Calculated properties

In experiments on unstrained PdZn (P4/mmm), the volume is 14.06 Å³/atom (diffraction). Within MACE-MPA-0 (machine-learned potential), L10 PdZn [P4/mmm] ([100] axis strained uniaxially by -2%) is found to have a volume of 14.4 Å³/atom.
Within PET-OMat-S (machine-learned potential), MnFePt₄Al₂ [R3̄m] is found to have a volume of 14.7 Å³/atom.
Within vdW-DF-cx, ScIn₂AlN₄ [Cmmm] is found to have a volume of 11.5 Å³/atom.
2H-Si₀.₅Ge₀.₅ was studied in PET-MAD-S 1.6 (machine-learned potential), where its volume equals 21.4 Å³/atom.
CoNiSi₄ [C2/m] ([001] axis strained uniaxially by -1.5%) was studied in GFN1-xTB (tight binding), where its volume equals 14.1 Å³/atom.
Within DFT (LDA), Sn4Pb2Se3Te3 [P2/m] (at 4 GPa) is found to have a volume of 26.9 Å³/atom.
Within DFT-PBE, BAlAsSb [R3m] (at 4 GPa) is found to have a volume of 18.9 Å³/atom.
Within PET-OMAD-S+D3(BJ) (machine-learned potential), Sc₂GaAl₃N₆ [P3m1] is found to have a volume of 9.2 Å³/atom.
YNbCS [R3m] (at 1.5 GPa) was studied in PET-MAD-S 1.6 (machine-learned potential), where its volume equals 15.7 Å³/atom.
Within DFT-PBEsol, ordered Al₀.₅In₀.₅N [R3̄m] is found to have a volume of 10.4 Å³/atom.
Pb2SSe [Amm2] was studied in rev-vdW-DF2, where its volume equals 27.2 Å³/atom.
C11b Cr2Al [I4/mmm] was studied in RPBE, where its volume equals 12.9 Å³/atom.
WGeSi [I4mm] ([110] axis strained uniaxially by -1.2%) was studied in DFT-PBE, where its volume equals 14.4 Å³/atom.
Ge₃Sb₄ [P31c] was studied in DFT-PBEsol, where its volume equals 30.3 Å³/atom.
AlB5N4Sb2 [Cm] was studied in DFT (LDA), where its volume equals 13.5 Å³/atom.
Within MACE-MPA-0 (machine-learned potential), HfPtP₂Cl₂ [P2/m] is found to have a volume of 20.3 Å³/atom.
ScTi₃N₄ [Pm3̄m] (biaxial ε∥ = -1%, (001) plane) was studied in DFT-PBE, where its volume equals 9.8 Å³/atom.
Within DFT (LDA), BiInO₂Te [I4mm] is found to have a volume of 18.2 Å³/atom.
In experiments on unstrained InOF (Fddd), the volume is 12.48 Å³/atom (diffraction). InOF [Fddd] (biaxial ε∥ = +0.75%, (010) plane) was studied in PET-OMat-S (machine-learned potential), where its volume equals 13.3 Å³/atom.
Hf₂Zr₂WC₅ [R3̄m] (biaxial ε∥ = -1%, (0001) plane) was studied in DFT-PBEsol, where its volume equals 11.8 Å³/atom.
Within DFT-PBE, K₅NiP₂ [P6₃/mmc] is found to have a volume of 31.8 Å³/atom.
TaNb₅N₆ [P6̄2m] (biaxial ε∥ = +1.6%, (0001) plane) was studied in DFT (LDA), where its volume equals 10.7 Å³/atom.
Within PET-OMat-S (machine-learned potential), Bi2CdS4 [I-42d] is found to have a volume of 27.1 Å³/atom.
Within DFT-r2SCAN, Sc4AlGaN6 [C2/m] (+2.4% biaxial strain in the (001) plane) is found to have a volume of 11.0 Å³/atom.
Experimentally, Cu (Fm-3m) has a volume of 11.81 Å³/atom (diffraction). Cu [Fm3̄m] was studied in DFT-PBEsol, where its volume equals 11.4 Å³/atom.
Within PET-OMAD-S (machine-learned potential), HfWS5 [I4mm] (at 2 GPa) is found to have a volume of 32.3 Å³/atom.
Within PBE+D3(BJ), ordered Hg₀.₅Zn₀.₅S [P3m1] is found to have a volume of 22.5 Å³/atom.
Within PET-OMAD-S (machine-learned potential), Cd₂InVAs₄ [I4̄] is found to have a volume of 25.9 Å³/atom.
Within DFT (LDA), Nb₆AlP [Pm3̄] is found to have a volume of 16.1 Å³/atom.
Ti₂SbAsTe₅ [P3m1] was studied in optB88-vdW, where its volume equals 28.5 Å³/atom.
ZnSnSe₂ [Pm] was studied in DFT-PBE, where its volume equals 27.6 Å³/atom.
ordered Sn₁.₅Si₀.₅Pb [P3m1] was studied in MACE-MPA-0 (machine-learned potential), where its volume equals 35.0 Å³/atom.